Q: What does PET-OMAD-S (machine-learned potential) give for tetragonal CaCdO2 (P4/mmm, no. 123)?
A: The lowest zone-center optical phonon frequency (negative if imaginary) is 126.9 cm^-1.

Q: What does DFT (LDA) give for monoclinic ZrTi3Si4 (Pm, no. 6) ((001)-plane biaxial strain: +3.6%)?
A: The D(E) averaged from about 0.2 eV below to about 0.2 eV above EF is 0.333 states/eV per atom.

Task: estimate the PET-MAD-S 1.6 (machine-learned potential) result for Ge5Si3 (P3m1).
Answer: lowest zone-center optical phonon frequency (negative if imaginary) 56.48 cm^-1

Task: estimate the DFT (PBE) result for hexagonal Mg6LuSc (P-6m2, no. 187) (remark: doubtful: it includes the strain energy of another functional's geometry).
Answer: E_f -0.03 eV per atom

Q: What does DFT (PBEsol) give for Hg3SeTe2 (I-4m2)?
A: The elastic stiffness c44 is 19.82 GPa, the νH is 0.360, the longitudinal wave speed cL in a polycrystal is 2.821 km/s, the vt (polycrystal) is 1.319 km/s and the Debye temperature (elastic) is 138.3 K.

Q: What does DFT (PBE) give for rhombohedral Cd4S3Se (R3m, no. 160) ((0001) in-plane biaxial strain of +2%, no out-of-plane cell relaxation)?
A: The harmonic average of the effective mass of holes over crystal directions is 0.297 m₀, the strain energy is 6.606 meV per atom and the half-trace of the in-plane stress tensor (compression negative) is 2.169 GPa.

Task: estimate the DFT (PBE) result for NaBaTiBiO6 (F-43m) (remark: doubtful).
Answer: harmonic average of the effective mass of holes over crystal directions 1.330 m₀

Q: What does DFT (PBEsol) give for a two-dimensional (2D) nanosheet of MoWS4 (strained +1.5% along both in-plane axes)?
A: The lowest zone-center optical phonon frequency (negative if imaginary) is 139.7 cm^-1.

Q: What does DFT (PBE) give for a two-dimensional (2D) nanosheet of VGe2As (strained +0.5% along both in-plane axes)?
A: The D(E) averaged from about 0.2 eV below to about 0.2 eV above EF is 0.451 states/eV per atom, the strain energy is 0.207 meV per atom and the average in-plane stress (tensile positive) is 0.259 N/m.

Q: What does DFT (PBEsol) give for YLuRu6C4 (P6/mmm)?
A: The cell volume per atom is 12.2 A^3/atom.

Q: What does DFT (PBE) give for TiWAl2Co2 (C2221)?
A: The cell volume per atom is 13.3 A^3/atom.

Experiment gives Nb3Al (Pm-3n) a density of 7.272 g/cm³ (X-ray) and a = 5.186 Å (Cr3Si type, annealed).
Q: What does DFT (PBEsol) give for A15 triniobium aluminide?
A: The ρ is 7.480 g/cm^3, the average nearest-neighbor distance is 2.645 Å, the cell parameter a is 5.139 Å and the avg. NN distance at the Nb site (14 neighbors) is 2.986 Å.

Q: What does DFT (PBEsol) give for InGaCuO4 (R3m) (-0.75% uniaxial strain along [11-20])?
A: The net spin moment is 0.14 μB per atom.

Task: estimate the DFT (PBEsol) result for cubic LiPdAl2 (Fm-3m, no. 225).
Answer: E_f -0.65 eV per atom

In the lab, unstrained Ni2CuSn (Fm-3m) shows a volume of 13.05 Å³/atom (diffraction).
Task: estimate the MACE-MPA-0 (machine-learned potential) result for Ni2CuSn (Ama2) (+0.5% biaxial strain in the (001) plane).
Answer: cell volume per atom 13.4 A^3/atom

Q: What does MS2 give for half-Heusler hafnium nickel tin?
A: The lowest zone-center optical phonon frequency (negative if imaginary) is 176.0 cm^-1.

Experiment gives SbSI (Pnma) a volume of 29.49 Å³/atom (diffraction).
Q: What does rev-vdW-DF2 give for paraelectric antimony sulfoiodide (Pnma, no. 62)?
A: The cell volume per atom is 30.1 A^3/atom.

Q: What does CHGNet 0.3.0 (machine-learned potential) give for Ta2TiC3 (P-3m1) (-1.2% uniaxial strain along [0001])?
A: The strain energy is 0.909 meV per atom and the uniaxial stress (tension positive) is -2.132 GPa.

Q: What does MACE-MPA-0 (machine-learned potential) give for MgSnO2 (P4mm) (remark: doubtful: it includes the strain energy of another functional's geometry)?
A: The E_f is -1.89 eV per atom.

Q: What does HSE06@PBE give for hexagonal WMo3S8 (P-6m2, no. 187)?
A: The calculated energy gap is 1.38 eV.

Task: estimate the PBE+D3(BJ) result for monoclinic HfPtSe2Te2 (Pm, no. 6) ((100)-plane biaxial strain: -4.5%).
Answer: cell volume per atom 23.4 A^3/atom

Q: What does GFN1-xTB (tight binding) give for tetragonal In2AsP (P-4m2, no. 115) (+2% axial strain along [001] at fixed cross-section)?
A: The lowest zone-center optical phonon frequency (negative if imaginary) is 40.61 cm^-1.

Task: estimate the rev-vdW-DF2 result for trigonal GeBi3SbTe7 (P3m1, no. 156).
Answer: harmonic average of the effective mass of holes over crystal directions 0.071 m₀

Q: What does DFT (r2SCAN) give for cubic GdNiSb (F-43m, no. 216)?
A: The calculated energy gap is 0.28 eV.

Task: estimate the Tersoff (force field) result for zinc-blende SiGe ((001)-plane biaxial strain: +1%).
Answer: cell volume per atom 21.5 A^3/atom

Task: estimate the WC result for rhombohedral TaNbCN (R3m, no. 160).
Answer: D(E) averaged from about 0.2 eV below to about 0.2 eV above EF 0.307 states/eV per atom and average Fermi velocity 7.718 10⁵ m/s

Q: What does DFT (PBEsol) give for orthorhombic Ag3Sn?
A: The first-shell Sn bond distance (max.) is 2.992 Å.

Q: What does DFT (PBEsol) give for hexagonal SiSn (P6_3mc, no. 186)?
A: The ΔE relative to I-4m2 is -121.5 meV per atom.

Task: estimate the DFT (PBEsol) result for rhombohedral Na2NbNO6 (R32, no. 155) (at 5 GPa).
Answer: cell parameter a 5.354 Å, c 14.87 Å, ρ 3.358 g/cm^3, average nearest-neighbor distance 1.656 Å, shortest Na nearest-neighbour distance 2.191 Å and first-shell Na bond distance (max.) 2.191 Å

Q: What does WC give for orthorhombic MoAg (Cmmm, no. 65) ((010)-plane biaxial strain: +2.4%)?
A: The D(E) averaged from about 0.2 eV below to about 0.2 eV above EF is 0.662 states/eV per atom and the average Fermi velocity is 5.623 10⁵ m/s.

Experimentally, AgNbO3 (Pbcm) has a volume of 12.15 Å³/atom (292 K, diffraction).
Q: What does DFT (PBE) give for rhombohedral silver niobate (AgNbO3) (R-3, no. 148)?
A: The cell volume per atom is 14.1 A^3/atom.

In experiments on MgGeO3 (R-3), the bulk modulus is 187 GPa (ilmenite, cubic-anvil XRD).
Q: What does r2SCAN+D3(BJ) give for ilmenite-type magnesium metagermanate?
A: The B0 is 193 GPa.